When ZrTiIr intermetallic in #74 is calculated with PBEsol+DMFT, the largest lasting moment of a d shell in the paramagnet is 0.132 μB, the largest instantaneous moment of a d shell is 1.601 μB and the mass enhancement of the quasiparticles is 1.082.
When the titanium tantalum carbide Ti₂Ta₂C₃ in #12 is calculated with DFT-PBEsol, the density of states within about 0.4 eV of the Fermi level is 0.363 states/eV per atom.
When Co6NiPt in P4/mmm (1 + 1 superlattice) is calculated with DFT-PBEsol, the bulk modulus is 240 GPa.
We ran DFT-r2SCAN on the strontium lead bromide SrPbBr in #166 (remark: doubtful: it relaxed to a cell whose proportions differ from the given one's by over 8%) and found that its energy of formation is -1.49 eV/atom.
When Pd₂TeSeS₂ in #4 (2/2 superlattice) is calculated with DFT-r2SCAN, the mean electron mass is 0.58 m_e.
When Zr₂TeSe in #26 (1/1 superlattice) is calculated with AM05, the density of states within about 0.4 eV of the Fermi level is 0.455 states/eV per atom.
We ran GW (G₀W₀@r2SCAN) on SnGeSe₄ in #82 (1/1 superlattice) and found that its onset of strong absorption (10 per μm) is 3.090 eV, its reflectance at 589 nm is 21.63 %, its refractive index at 589 nm is 2.739, its extinction coefficient at 589 nm is 0.000, its refractive index at 193 nm is 2.019 and its extinction coefficient at 193 nm is 1.914.
When In₂Ag₂SeSTe₂ in #160 (1/1 superlattice) is calculated with DFT-r2SCAN, the density is 5.547 g/cm³, the mean distance to the nearest neighbour is 2.675 Å, the lattice constant a is 4.430 Å, the lattice constant c is 42.89 Å, the mean distance from Se to its 4 nearest neighbours is 2.746 Å and the mean distance from S to its 4 nearest neighbours is 2.660 Å.
We ran vdW-DF on Ni₂Rh₄Sc₂BC in #123 (1/1 superlattice) (remark: doubtful: the average over energy may be far from the value at the Fermi level itself, and can even change the other way) and found that its density of states within about 0.4 eV of the Fermi level is 0.505 states/eV per atom.
When SnCdTe2 in P63mc is calculated with optPBE-vdW, the calculated band gap is 0.42 eV.
When WC-type tungsten mononitride is calculated with DFT-PBEsol, the density of states within about 0.4 eV of the Fermi level is 0.505 states/eV per atom.
When IrSnPb intermetallic in #129 (1/1 superlattice) is calculated with PET-OMAD-S (machine-learned potential), the shear modulus (Hill average) is 24.77 GPa, the Young's modulus (Hill average) is 68.66 GPa, the Poisson's ratio (Hill average) is 0.386, the longitudinal speed of sound in a polycrystal is 3.244 km/s, the transverse speed of sound in a polycrystal is 1.398 km/s and the elastic Debye temperature is 166.2 K.
When AgLi₃H₄S₄ in #3 is calculated with LMBJ, the mean electron mass is 0.64 m_e.
We ran rVV10 on an ultrathin sheet of boron monoselenide (double layer, interlayer rotation 180°, Se–Se eclipsed across the interface) and found that its binding energy of the two layers is 0.264 J/m².
We ran MACE-MPA-0 (machine-learned potential) on Sn₂Fe₂NbTaLi₂ in #115 (1/1 superlattice) and found that its shear modulus (Hill average) is 87.98 GPa, its Young's modulus (Hill average) is 226.2 GPa, its Poisson's ratio (Hill average) is 0.286, its longitudinal speed of sound in a polycrystal is 5.602 km/s, its transverse speed of sound in a polycrystal is 3.068 km/s and its elastic Debye temperature is 421.1 K.
When ZnYAsO in #129 is calculated with DD-r2SCANH, the calculated band gap is 2.05 eV. Experiment gives ZnYAsO (P4/nmm) a band gap of 1.9 eV (optical).
When NaLiTa2O6 in R3 (1 + 1 superlattice) is calculated with G0W0+BSE, the binding energy of the lowest direct exciton is 0.574 eV, the energy of the lowest bright exciton is 4.556 eV and the refractive index at 589 nm with excitons is 2.261.
When B₂AsP in #115 (1/1 superlattice) is calculated with DD-PBE0, the onset of strong absorption (10 per μm) is 3.990 eV, the reflectance at 589 nm is 26.24 %, the refractive index at 589 nm is 3.101, the extinction coefficient at 589 nm is 0.013, the refractive index at 193 nm is 4.874 and the extinction coefficient at 193 nm is 3.672.
When Fe₆RuIr intermetallic in #164 (2/2 superlattice) is calculated with DFT-r2SCAN, the volume is 10.9 Å³/atom.
When the lanthanum nickel tin nitride LaNiSnN in #129 is calculated with DFT-HSE06, the energy of formation is -0.70 eV/atom.
We ran PBEsol+DMFT on the vanadium chromium nitride VCrN in #157 (1/1 superlattice) and found that its largest lasting moment of a d shell in the paramagnet is 0.386 μB, its largest instantaneous moment of a d shell is 2.032 μB and its mass enhancement of the quasiparticles is 1.401.
We ran MACE-MPA-0 (machine-learned potential) on VMoB3 in C2/m (2 + 2 superlattice) and found that its energy of formation is -0.60 eV/atom.
We ran DFT-r2SCAN on MoSi2-type AlCr₂ and found that its density of states within about 0.4 eV of the Fermi level is 0.710 states/eV per atom, its shear modulus (Hill average) is 114.8 GPa, its elastic constant C11 is 376.2 GPa, its elastic constant C12 is 123.0 GPa, its elastic constant C13 is 126.7 GPa and its elastic constant C33 is 303.4 GPa.
We ran mBEEF on an ultrathin sheet of InSb₂Se (two monolayers in the same orientation, antimony above selenium) and found that its density of states within about 0.2 eV of the Fermi level is 0.422 states/eV per atom.
When the molybdenum tantalum oxide MoTaO₄ in #10 is calculated with rev-vdW-DF2, the largest spin moment on one atom is 2.245 μB.
When Cu₂HgSbSe₄ in #121 is calculated with DFT-r2SCAN, the calculated band gap is 0.00 eV.
We ran DFT-r2SCAN on TaNbMn₂Fe₂ intermetallic in #44 (1/1 superlattice) (remark: doubtful: a missing or small moment may come from starting with too little spin, or none) and found that its energy of formation is 0.16 eV/atom.
When ZnSnGePBi in #1 is calculated with rSCAN (remark: doubtful: it includes the strain energy of another functional's geometry), the energy of formation is 0.12 eV/atom.
When Ta₄Nb₂Mo₃W₃ intermetallic in #166 (2/2 superlattice) is calculated with DFT-r2SCAN, the volume is 17.5 Å³/atom.
We ran r2SCAN+rVV10 on an ultrathin sheet of PbAt₂ (double layer, interlayer rotation 180°, At at the Pb top site) and found that its electron affinity is 3.81 eV.
We ran DFT-r2SCAN on Cu₅Au₅Sn₂ intermetallic in #4 (2/2 superlattice) and found that its density is 13.35 g/cm³, its mean distance to the nearest neighbour is 2.634 Å, its lattice constant a is 7.597 Å, its lattice constant b is 4.698 Å, its lattice constant c is 10.74 Å and its β of the conventional cell is 91.46 °.
We ran DFT-r2SCAN on ZnSrPF in #129 and found that its volume is 18.2 Å³/atom. In the lab, ZnSrPF (P4/nmm) shows a volume of 18.31 Å³/atom (diffraction).